DFT results

Crystal, Symmetry, Case, experiment, Method, Result
orthorhombic TaHfC2, "Pmmn, orthorhombic", -, -, r²SCAN, electron-phonon coupling parameter 0.656; electron mean free path λ (300 K) 5.448 nm
monoclinic ordered CdBr1.5Cl1.5, "C2, monoclinic", -, -, HSE06, calculated E_gap 3.9 eV
CoPd3, I4/mmm, -, CoPd3 (phase not stated): saturation moment per atom 0.84 μB, r²SCAN, total magnetic moment per atom 0.7 Bohr magnetons per atom
ZrO2, Pca21, +1.2% shear strain between [001] and [010], "unstrained ZrO2 (phase not stated): refractive index 2.13; unstrained ZrO2 (tetragonal, P42/nmc): electronic permittivity 4.9 (average over directions)", PBEsol, wavenumber of the lowest-lying optical phonon at the Brillouin zone centre (negative if imaginary) 123.7 cm⁻¹; average ε∞ 5.523; long-wavelength index of refraction (isotropic average) 2.350
Hg2Pb2SSeTe2, Cmm2, -, -, TASK, conduction-band effective mass 0.24 m_e
1T-SnS2, -, sheared by +2.25% between the [0001] and [11-20] axes, "unstrained SnS2 (CdI2 type (C6), P-3m1): smallest direct gap 2.88 eV (direct transition, optical absorption)", sX-LDA, calculated minimum vertical band gap 2.438 eV; ΔE vs. the undeformed cell 0.337 meV/atom; shear stress component 0.194 GPa
trigonal BaNa2O2, "P-3m1, trigonal", -, -, BEEF-vdW, formation energy -1.8 eV atom⁻¹
rhombohedral SnB2TiS6, "R-3, rhombohedral", -, -, PBEsol, formation energy -0.6 eV atom⁻¹
zinc blende BP, -, -, "band gap 2.2 eV (powder, optical spectroscopy)", AM05, calculated E_gap 1.1 eV
tetragonal Al2SrS4, "I422, tetragonal", -, -, rev-vdW-DF2, volume per atom 23 Å³/atom
orthorhombic Al3NPAs, "Imm2, orthorhombic", "(001) biaxial strain, ε = -1%", -, r²SCAN, ΔE vs. the undeformed cell 1.783 meV/atom; mean in-plane normal stress in the tension-positive convention -1.679 GPa
tetragonal AgRu, "P4/mmm, tetragonal", -, -, PBEsol, elastic stiffness c13 152.9 GPa; elastic stiffness c33 246.2 GPa; elastic stiffness c44 81.77 GPa; Poisson's ratio νH in the Hill approximation 0.363; longitudinal sound velocity vl (polycrystalline) 4.990 km/s; transverse wave speed cT in a polycrystalline solid 2.312 km/s